* BiSBr (space group P21/m), sheet, 2 layers: HISS theoretical lowest direct bandgap 3.011 eV, hole effective mass (harmonic mean over directions) 1.155 m0 [experiment: BiSBr (Pnma): smallest direct gap 2.03 eV (film, photothermal deflection spectroscopy)]
* SrLa2SnO6 (space group P21/c): N12-SX theoretical lowest direct bandgap 3.529 eV
* TlInF3 (space group C2/m): DFT (r2SCAN) theoretical lowest direct bandgap 2.977 eV
* InP (space group P42/mnm): HSE12s theoretical lowest direct bandgap 1.557 eV [experiment: InP (zincblende, F-43m): band gap 1.34 eV (300 K, direct)]
* SrIn2I4 (space group C2/m), (110) face, 13.3 Å film: r²SCAN-L theoretical lowest direct bandgap 2.932 eV
* Ga2NP (space group Pmc21), (110) surface, 9.1 Å film: HISS theoretical lowest direct bandgap 2.790 eV
* LaScO3 (space group P-6m2): DFT (PBEsol) theoretical lowest direct bandgap 1.920 eV [experiment: LaScO3 (Pnma): band gap 6.0 eV (onset of optical conductivity)]
* LuSeO3Cl (space group Pnma): EV93 theoretical lowest direct bandgap 4.982 eV
* CaRhBi (space group Pnma), (100) face, 3.6 Å film: HSEsol theoretical lowest direct bandgap 0.648 eV
* Ba2AuP (space group R-3m), (11-20) face, 18.5 Å film: HSEsol+SOC theoretical lowest direct bandgap 0.890 eV
* ThOPo (space group P4/nmm), sheet, 1 layer: r²SCAN+D3(BJ) theoretical lowest direct bandgap 1.079 eV
* LiH2N (space group C2/c), sheet, 3 layers: HISS theoretical lowest direct bandgap 4.794 eV, hole effective mass (harmonic mean over directions) 1.017 m0
* scheelite-type RbReO4, (001) face, 16.2 Å film: BEEF-vdW theoretical lowest direct bandgap 4.418 eV
* Pb2SO4F2 (space group C2/c), (001) face, 12.3 Å film: hybrid DFT (HSE06) theoretical lowest direct bandgap 5.269 eV
* MgCd3STe3 (space group R3m), (11-20) face, 8.9 Å film: HISS theoretical lowest direct bandgap 2.773 eV
* AgBi2S3F (space group P21/m), (010) face, 9.8 Å film: HSEsol+SOC theoretical lowest direct bandgap 1.558 eV